Computed values

Within DFT (r2SCAN), triclinic ScNb4GaSi3 [P-1] is found to have a density ρ of 6.38 g cm⁻³, an energy relative to competing phases of 21 meV/atom, a cohesive energy of 5.91 eV per atom and a total DOS at the Fermi energy of 0.20 per eV per atom.

trigonal PdTl6O2 [P-31m] was studied in hybrid DFT (HSE06), where its formation energy from the elements equals -0.24 eV per atom.

Within DFT (r2SCAN), gamma-germanium(IV) nitride [Fd-3m] is found to have a volume per atom of 9.9 Å^3/atom.

Within DFT (r2SCAN), orthorhombic Ba3Ti2O7 [Fmm2] is found to have a density ρ of 5.95 g cm⁻³, an energy relative to competing phases of 5 meV/atom and a cohesive energy of 6.28 eV per atom.

hexagonal Mo3SiP2 [P-62m] (wavelength: 633, thickness: 10) was studied in DFT (r2SCAN), where its minimum plasma energy over polarizations equals 3.97 eV, its R(633 nm) equals 42 %, its localised surface plasmon Q factor (−ε1/ε2) for 633 nm light equals 0.00, its L* colour parameter equals 72, its a* value equals 1 and its yellowness (b*) equals -2.

orthorhombic Ba3ZnMoO7 [Cmcm] was studied in DFT (r2SCAN), where its net magnetization equals 0.00 μB per atom.

Within DFT (PBEsol), HfOsP [P-62m] is found to have a PBEsol temperature derivative of pressure at constant volume and 300 K of 6.14 MPa/K and a magnitude of the PBEsol isochoric thermal pressure coefficient γV at room temperature of 6.14 MPa/K.

kyawthuite (BiSbO4) [C2/c] was studied in DFT (r2SCAN), where its maximum eigenvalue of the hole effective-mass tensor equals 9.99 m_e, its energy separation between the highest and second-highest valence bands at the VBM k-point equals 0.26 eV, its smallest vertical gap to the next band up among states near the conduction band edge equals 0.74 eV and its smallest separation ΔE_min to the next band for near-edge hole states equals 0.10 eV.

Within r2SCAN, from the optical spectrum, MgRuGe [P4/nmm] is found to have a Drude plasma frequency of 2.91 eV.

Within hybrid DFT (HSE06), orthorhombic scandium oxychloride (ScOCl) [Cmcm] is found to have a computed smallest valence-to-conduction band separation at the same k-point of 6.03 eV.

orthorhombic Li2HF [Pmc21] was studied in DFT (r2SCAN), where its volume per atom equals 10.0 Å^3/atom.

triclinic Ni7CuP16 [P-1] was studied in DFT (r2SCAN), where its mean linear thermal expansion coefficient at room temperature within the full quasi-harmonic approximation (r2SCAN) equals 4.4 ppm/K and its fraction of the positive contribution to thermal expansion canceled by modes with negative Grüneisen parameters at room temperature (r2SCAN) equals 11 %.

Within DFT (PBE), cubic Ti4Mo3Zn [Im-3m] is found to have a volume per atom of 15.7 Å^3/atom.

rock-salt TiN [Fm-3m] was studied in DFT (r2SCAN), where its volume per atom equals 9.5 Å^3/atom. As measured, TiN (Fm-3m) has a volume of 9.51 Å³/atom (diffraction).

monoclinic ordered Rb0.5K0.5Br3 [P2/m] was studied in r2SCAN with independent particles and HSE06's gap, where its IPA optical dielectric constant equals 3.89, its Abbe value equals 9.0, its difference in optical absorption threshold between polarizations equals 0.59 eV and its optical absorption coefficient α at 589 nm equals 0.00 per μm.

cubic AuCdPb [F-43m] was studied in isotropic Eliashberg theory in PBEsol, where its superconducting Tc within the isotropic approximation to Eliashberg theory equals 0.2 K.